Simulation summary

Task: estimate the DFT (r2SCAN) result for TaRu₂ (P3̄m1).
Answer: ΔEf -0.2 eV per atom

Task: estimate the DFT (r2SCAN) result for RhCuGa₂ (Cmme).
Answer: magnetic moment 0.0 μB/atom

Q: What does DFT (r2SCAN) give for an O interstitial (Oᵢ) in Hf₂MnIr (Fm3̄m)?
A: The O–host binding energy for a single guest atom is 2.95 eV, the partial atomic volume of a single added O atom is 7.2 Å³ and the ΔM_tot of the cell on adding one O atom is 0.00 μ_B.

Task: estimate the DFT (r2SCAN) result for rock-salt CoO.
Answer: volume per atom 9 A^3/atom
When it is measured, the volume is 9.65 Å³/atom (diffraction).

Task: estimate the r2SCAN+rVV10 result for the Bi₃SbTe₆(0001) surface (R3m).
Answer: surface energy per unit area 0.2 J m-2

Q: What does r2SCANh give for YBi₂₄Ga₇O₄₈ (Cm) (remark: with spin-orbit coupling)?
A: The energy above the convex hull of competing phases is 98 meV atom⁻¹.

Q: What does DFT (r2SCAN) give for Sc₃SeS₂ (Immm)?
A: The ρ_calc is 4.14 g/cm3, the energy above the convex hull of competing phases is 53 meV atom⁻¹, the energy of cohesion is 5.42 eV per atom and the DOS at the Fermi level is 0.53 per eV per atom.

Q: What does hybrid DFT (HSE06) give for LaMgH₅ (Cmcm)?
A: The calculated energy gap is 2.4 eV.

Q: What does a hydrogen-like model (on r2SCAN's band mass) give for Bi-site Se (SeBi) in Al₂BiSb (I4̄2d) (remark: a hydrogen-like estimate)?
A: The donor level below the CBM (HSE06) is 0.01 eV and the HSE06-calculated depth ΔE of the deepest defect level from the closer of Ec and Ev is 0.01 eV.

Q: What does r2SCAN+rVV10 give for Ba₂Mg₁₅Al₂ (C2/m)?
A: The magnetic moment is 0.0 μB/atom.

Task: estimate the DFT (r2SCAN) result for Er2PdGa3 (Cm).
Answer: shear elastic modulus 51 GPa and elastic modulus 129 GPa

Task: estimate the DFT (r2SCAN) result for the (211) surface of W (Im-3m).
Answer: electron work function 4.3 eV
Measurements on it find a work function of 4.5 eV ((211) face, photoelectric).

Q: What does r2SCAN+rVV10 give for Zn₃Cr₃O₈ (R3̄m)?
A: The ρ_calc is 5.56 g/cm3, the energy above the convex hull of competing phases is 17 meV atom⁻¹, the energy of cohesion is 4.90 eV per atom and the DOS at the Fermi level is 0.25 per eV per atom.

Task: estimate the DFT (r2SCAN) result for LiAg3 (I4/mmm).
Answer: ρ_calc 8.28 g/cm3, energy above the convex hull of competing phases -3 meV atom⁻¹, energy of cohesion 2.66 eV per atom and DOS at the Fermi level 0.27 per eV per atom

Task: estimate the DFT (r2SCAN) result for the Hf₃SnO₈(110) surface (P1) (on: cation) (remark: with the H2O and NH3 split).
Answer: ΔΔE_ads(H₂O − NH₃) at a metal/metalloid ion site -0.26 eV

Task: estimate the DFT (r2SCAN) result for the ScGe(210) surface (Pnma).
Answer: electron work function 4.2 eV

Task: estimate the DFT (r2SCAN) result for Ta4NbGe3 (I4/mcm).
Answer: ΔEf -0.4 eV per atom

Task: estimate the r2SCAN+rVV10 result for the (110) surface of MgGa2GeN4 (I-42m).
Answer: surface energy per unit area 2.2 J m-2

Task: estimate the hybrid DFT (HSE06) result for BaAu₂SnS₄ (C222₁).
Answer: calculated energy gap 1.5 eV

Q: What does hybrid DFT (HSE06) give for PdZrF₆ (Fm3̄m)?
A: The calculated energy gap is 4.5 eV.

Task: estimate the r2SCAN+U result for Ba7CaCr8F40 (P1).
Answer: B0 40 GPa

Task: estimate the r2SCAN+rVV10 result for Sc₅GeTe₅ (C2/m).
Answer: ρ_calc 5.39 g/cm3, energy above the convex hull of competing phases 17 meV atom⁻¹, energy of cohesion 4.78 eV per atom and DOS at the Fermi level 0.27 per eV per atom

Task: estimate the hybrid DFT (HSE06) result for K₂PtC₂ (P3̄m1).
Answer: calculated smallest valence-to-conduction band separation at the same k-point 1.68 eV

Q: What does DFT (r2SCAN) give for Sc₂GaGe (Amm2)?
A: The ρ_calc is 4.96 g/cm3, the energy above the convex hull of competing phases is 1 meV atom⁻¹, the energy of cohesion is 4.52 eV per atom and the DOS at the Fermi level is 0.61 per eV per atom.

Q: What does DFT (r2SCAN) give for scheelite-type YAsO₄ (I4₁/a)?
A: The ρ_calc is 5.41 g/cm3, the energy above the convex hull of competing phases is 7 meV atom⁻¹ and the energy of cohesion is 5.67 eV per atom.
Experiment gives YAsO4 (chernovite, I41/amd) a density of 4.866 g/cm³ (single crystal, calculated from X-ray cell).

Q: What does DFT (r2SCAN) give for the TiNbMo(001) surface (Fmm2)?
A: The energy of fluorine adsorption with the regularized-restored SCAN (r²SCAN) functional is -2.953 eV.

Task: estimate the r2SCANh result for YAsS (Pnma).
Answer: magnetic moment 0.0 μB/atom

Q: What does r2SCAN+U give for Lu₁₆Cu₁₅CrO₄₈ (P1) (remark: the magnetic order is undecided)?
A: The maximum local magnetic moment is 1.62 μ_B, the Js is 0.04 T and the energy of the lowest non-ferromagnetic order relative to the ferromagnetic state is 0.0 meV per magnetic atom.

Task: estimate the r2SCAN+rVV10 result for B₆P (R3̄m).
Answer: shear elastic modulus 203 GPa and elastic modulus 460 GPa
In experiments on B6P (R-3m), the shear modulus is 205 GPa (polycrystal, derived from nanoindentation modulus and X-ray bulk modulus) and the Young's modulus is 454 GPa (polycrystal, nanoindentation).

Q: What does DFT (r2SCAN) give for the Mn₂ZnGa(111) surface (P4/mmm) (remark: on (111), next to Mn and Zn)?
A: The final-state energy for N₂ dissociation onto adjacent sites (r2SCAN) is -0.23 eV.

Q: What does r2SCAN+rVV10 give for G-phase Hf₆Co₇Al₁₆?
A: The maximum local magnetic moment is 0.73 μ_B, the Js is 0.17 T and the absolute spin polarisation at the Fermi level is 39 %.

Q: What does HSE06, as a correction to r2SCAN+rVV10 give for the Hg₃GeO₂F₆(101̄1) surface (P3̄m1)?
A: The ionisation energy (IE) of the most stable crystal face calculated with HSE06 is 8.90 eV and the electron affinity (EA) from the HSE06 hybrid functional is 5.39 eV.